Simulation summary

Pb4Fe3ScO4(BO3)4 (space group P21/c) by r2SCAN+U+rVV10 => E_f -2.17 eV/atom
Ba3Sc4O9 (space group P63/m) by r2SCAN meta-GGA => E_f -3.47 eV/atom
NiCoTe3 (space group Imma) by r2SCAN+rVV10 => E_f -0.20 eV/atom
NiCu2GeP4 (space group Pmn21) by r2SCAN+rVV10 => E_f -0.09 eV/atom
Fe2PdSn (space group I4/mmm) by r2SCAN meta-GGA => E_f -0.05 eV/atom
ThCoSn (space group P-62m) by GGA-PBEsol => E_f -0.56 eV/atom
Zr5Co3C (space group P4/mmm) by r2SCAN meta-GGA => E_f -0.40 eV/atom
Cs4Pb4B4Se13 (space group P1), no spin by r2SCAN+rVV10 => E_f -0.69 eV/atom
CSb3 (space group P-3m1) by r2SCAN+rVV10 => E_f 0.02 eV/atom
MgPNS2 (space group P21/c) by r2SCAN+rVV10 => E_f -0.86 eV/atom
LaFe2CAs (space group Cmcm) by r2SCAN meta-GGA => E_f -0.40 eV/atom
Ta4N (space group I4/mmm) by r2SCAN meta-GGA => E_f -0.58 eV/atom
CrPt3Si2 (space group P-62m) by r2SCAN meta-GGA => E_f -0.64 eV/atom
Cu2IBr (space group C2/m) by r2SCAN meta-GGA => E_f -0.29 eV/atom
Sr2CoRh2 (space group P-3m1) by r2SCAN meta-GGA => E_f -0.14 eV/atom
MoPdAg2 (space group C2/m) by r2SCAN meta-GGA => E_f 0.00 eV/atom
Ca3CSe (space group Cm) by r2SCAN meta-GGA => E_f -0.94 eV/atom
Y3NiHfN5 (space group C2/m) by r2SCAN meta-GGA => E_f -1.62 eV/atom
Ba2Bi2O7 (space group Imma) by r2SCAN+rVV10 => E_f -1.90 eV/atom
ArSe2 (space group P2) by r2SCAN+rVV10 => E_f 0.02 eV/atom
Pd5Te4 (space group P3) by r2SCAN+rVV10 => E_f -0.34 eV/atom
CsPO3 (space group P212121) by r2SCAN0 => E_f -2.50 eV/atom; vs measured: CsPO3 (phase not stated): formation enthalpy -296.7 kcal/mol (298 K)
Al2VO4 (space group P21/m) by r2SCAN+U => E_f -3.00 eV/atom
Ti2MoSn (space group Cmcm) by r2SCAN meta-GGA => E_f -0.37 eV/atom
InNbO3 (space group C2/m) by r2SCAN meta-GGA => E_f -2.30 eV/atom
Sc2Rh3In (space group P-3m1) by r2SCAN meta-GGA => E_f -0.97 eV/atom
La2FeTe4 (space group Immm) by r2SCAN+rVV10 => E_f -1.36 eV/atom
Ga2B3 (space group P1) by r2SCAN meta-GGA => E_f 0.06 eV/atom
NbWFe4 (space group P63mc) by r2SCAN meta-GGA => E_f 0.06 eV/atom
GeS2 (space group F222) by HSE06 hybrid DFT => E_f -0.38 eV/atom; vs measured: GeS2 (P21/c): formation enthalpy -125 kJ/mol (at 298 K, by fluorine bomb calorimetry)
CaFe4As12 (space group Im-3), no spin by r2SCAN meta-GGA => E_f -0.23 eV/atom
In2IrO5 (space group Cc) by r2SCAN meta-GGA => E_f -1.43 eV/atom